{"formula": "Si2GeSn", "sg": "R3m", "case": "(11-20) surface, 4.1 Å film, hydrogen-capped", "xc": "PBEsol", "calculated smallest direct gap [eV]": 2.002}
{"formula": "germanium disulphide", "sg": "P42/nmc, tetragonal", "xc": "HSE06@PBE", "calculated smallest direct gap [eV]": 2.254}
{"formula": "BiSb3SeTe5 (010)", "sg": "Cm, monoclinic", "case": "6.4 Å film", "xc": "r2SCAN+D3(BJ)", "calculated smallest direct gap [eV]": 0.322}
{"formula": "MoSe4W", "sg": "Pmmn, orthorhombic", "case": "two-dimensional (2D) nanosheet, 1 layer", "xc": "PBE0@PBE", "calculated smallest direct gap [eV]": 2.699, "measured": "bulk MoSe4W (alloy, P63/mmc): smallest direct gap = 1.6 eV (80 K, reflectance)"}
{"formula": "Sb2Sc2SeTe5", "sg": "Cm, monoclinic", "xc": "HSE06", "calculated smallest direct gap [eV]": 0.394}
{"formula": "SSeZr", "sg": "P3m1, trigonal", "xc": "HSE06@PBE", "calculated smallest direct gap [eV]": 2.273}
{"formula": "wurtzite MgTe", "sg": "P63mc", "case": "(10-10) surface, 4.0 Å film", "xc": "HSE06@PBE", "calculated smallest direct gap [eV]": 3.631, "measured": "bulk MgTe (β, wurtzite, P63mc): band gap = 3.49 eV (direct)"}
{"formula": "GaInS3", "sg": "C2/m, monoclinic", "xc": "r²SCAN", "calculated smallest direct gap [eV]": 1.339, "measured": "GaInS3 (P61): band gap = 2.73 eV (imaging spectroscopic ellipsometry)"}
{"formula": "zinc-blende aluminium antimonide (110)", "case": "6.6 Å film", "xc": "HSE06@PBE", "calculated smallest direct gap [eV]": 1.072, "measured": "bulk AlSb (F-43m): smallest direct gap = 2.2 eV"}
{"formula": "GeSSnTe (11-20)", "sg": "R3m, rhombohedral", "case": "8.3 Å film", "xc": "HSE06", "calculated smallest direct gap [eV]": 1.177}
{"formula": "cadmium dichloride", "sg": "R-3m, rhombohedral", "case": "two-dimensional (2D) nanosheet, 5 layers", "xc": "HSE06@PBE", "calculated smallest direct gap [eV]": 4.938, "measured": "bulk CdCl2 (R-3m): band gap = 6.4 eV (single crystal, near-normal-incidence reflectance)"}
{"formula": "1T-hafnium(IV) sulfide", "sg": "P-3m1, trigonal", "case": "two-dimensional (2D) nanosheet, 4 layers", "xc": "PBE", "calculated smallest direct gap [eV]": 1.982}